Calculated properties

r2SCAN meta-GGA predicts that CsEuMo2O8 (space group Pccm) has a mean atomic volume of 16.5 A^3/atom. In experiments on CsEuMo2O8 (P2/c), the volume is 16.34 Å³/atom (300 K, diffraction).
r2SCAN meta-GGA gives cubic PdCu$_{3}$Ga$_{8}$ (space group Pm$\bar{3}$m) a mean atomic volume of 16.2 A^3/atom.
r2SCAN+rVV10 gives monoclinic Sr$_{3}$SbP (space group P2$_{1}$/c) a mean atomic volume of 34.0 A^3/atom.
r2SCAN+rVV10 gives rhombohedral RbBS$_{2}$ (space group R$\bar{3}$c) a mean atomic volume of 26.5 A^3/atom. In experiments on it, the volume is 26.48 Å³/atom (diffraction).
HSE06 hybrid DFT gives La7Ta8SbO8N16 (space group P1) a mean atomic volume of 13.2 A^3/atom.
r2SCAN+rVV10 gives orthorhombic Ca$_{2}$InN (space group Cmcm) a mean atomic volume of 21.7 A^3/atom. Measurements on it find a volume of 22.16 Å³/atom (diffraction).
r2SCAN+D4 gives Ge(SeO3)2 (space group P21/c) a mean atomic volume of 13.8 A^3/atom.
r2SCAN meta-GGA gives hexagonal Ti$_{3}$SiN$_{2}$ (space group P6$_{3}$/mmc) a mean atomic volume of 11.3 A^3/atom.